{"compound": "TiW₂", "space_group": "Cmmm, No. 65", "system": "+1.5% biaxial strain in (001), no Poisson relaxation", "method": "DFT-PBE", "density of states within about 0.2 eV of the Fermi level [states/eV per atom]": 1.021, "energy relative to the unstrained cell [meV/atom]": 10.77, "mean in-plane stress, positive in tension [GPa]": 7.237}
{"compound": "metacinnabar (HgS)", "lab value": "HgS (cinnabar, P3121): bulk modulus 19.4 GPa (powder, compressibility data)", "method": "DFT-PBEsol", "bulk modulus [GPa]": 60}
{"compound": "SnSi2O6", "space_group": "C2", "method": "DFT-PBE", "volume [Å³/atom]": 14.9}
{"compound": "In₂GaAl₃N₆", "space_group": "Cm, No. 8", "system": "-3.6% biaxial strain in (001), no Poisson relaxation", "method": "DFT-PBE", "energy relative to the unstrained cell [meV/atom]": 41.85, "mean in-plane stress, positive in tension [GPa]": -15.92}
{"compound": "L12 PtFe3", "space_group": "Pm-3m", "method": "DFT-PBE", "remark": "doubtful", "mean Fermi velocity [10⁵ m/s]": 3.090}
{"compound": "PtCu₂Al₂", "space_group": "R3m, No. 160", "method": "EAM (force field)", "remark": "doubtful: it relaxed to a cell whose proportions differ from the given one's by over 8%", "volume [Å³/atom]": 14.1}
{"compound": "GaAlP2", "space_group": "R3m", "method": "GFN1-xTB (tight binding)", "volume [Å³/atom]": 21.9}
{"compound": "CoFeNi₂", "space_group": "P4mm, No. 99", "method": "DFT-r2SCAN", "volume [Å³/atom]": 10.9}
{"compound": "MgMn2O4", "space_group": "I41/a", "lab value": "MgMn2O4 (phase not stated): saturation moment per atom 0.029 μB (4.2 K, approximate)", "method": "LAK", "remark": "not the ground state", "net magnetic moment [μB/atom]": 1.14}
{"compound": "PdCo₂RuGe₂", "space_group": "P6̄m2, No. 187", "system": "pressurized to 20 GPa", "method": "DFT-PBE", "remark": "doubtful", "net magnetic moment [μB/atom]": 0.00}
{"compound": "Ni₂Cu₂N", "space_group": "P4/mmm, No. 123", "system": "+1.6% axial strain in the [110] direction", "method": "SevenNet-l3i5 (machine-learned potential)", "volume [Å³/atom]": 10.9}
{"compound": "Ga₂Se₂Te", "system": "2D form, lattice fixed to that of Sb₂Se₂Te", "method": "DFT-PBEsol", "density of states within about 0.2 eV of the Fermi level [states/eV per atom]": 0.806}
{"compound": "Cs₂AuScCl₆", "space_group": "Pmn2₁, No. 31", "system": "pressurized to 4 GPa", "method": "DFT-PBEsol", "calculated band gap [eV]": 1.26}
{"compound": "SiTa", "space_group": "I4̄m2, No. 119", "method": "DFT (LDA)", "density of states within about 0.2 eV of the Fermi level [states/eV per atom]": 0.506}
{"compound": "YGe₂SbS₅", "system": "2D form", "method": "PET-MAD-S 1.6 (machine-learned potential)", "formation energy [eV/atom]": -0.79}
{"compound": "SnReS₂Se₂", "space_group": "P3m1, No. 156", "system": "+1.5% biaxial strain in (0001), no Poisson relaxation", "method": "rev-vdW-DF2", "density of states within about 0.2 eV of the Fermi level [states/eV per atom]": 0.471, "energy relative to the unstrained cell [meV/atom]": 5.329, "mean in-plane stress, positive in tension [GPa]": 2.700}
{"compound": "Ta₂MnFe", "space_group": "P4/mmm, No. 123", "method": "DFT-PBEsol", "net magnetic moment [μB/atom]": 0.18}
{"compound": "WMoSe₄", "space_group": "P6̄m2, No. 187", "system": "(0001)-plane biaxial strain: +1%", "method": "PET-OMat-S+D3(BJ) (machine-learned potential)", "energy relative to the unstrained cell [meV/atom]": 2.616, "mean in-plane stress, positive in tension [GPa]": 2.097}
{"compound": "ScAlO3", "space_group": "R3c", "system": "at 5 GPa", "method": "DFT-PBEsol", "calculated smallest direct gap [eV]": 4.899}
{"compound": "quartz (SiO₂)", "space_group": "P3₁21, No. 152", "lab value": "volume 12.56 Å³/atom (diffraction)", "method": "DFT-PBE", "volume [Å³/atom]": 13.0}
{"compound": "PVSe₄", "space_group": "P6̄m2, No. 187", "method": "PBE+D3(BJ)", "density of states within about 0.2 eV of the Fermi level [states/eV per atom]": 0.325, "spin polarisation near the Fermi level [%]": -17.95, "largest spin moment on one atom [μB]": 0.866}
{"compound": "alpha-alane (AlH₃)", "system": "pressurized to 1.5 GPa", "lab value": "AlH3 (R-3c) at ambient pressure: optical gap 3.72 eV (powder, UV-vis diffuse reflectance absorption edge)", "method": "GW (G0W0@PBE)", "calculated band gap [eV]": 4.55}
{"compound": "W2Mo2S7Se", "space_group": "Cm", "system": "-2.4% biaxial strain in the (100) plane", "method": "GFN1-xTB (tight binding)", "remark": "doubtful", "mean electron effective mass [m_e]": 0.91}
{"compound": "Hf₂ZrSnO₈", "space_group": "Amm2, No. 38", "method": "TPSS", "remark": "doubtful", "hole mass (harmonic mean over directions) [m_e]": 1.520}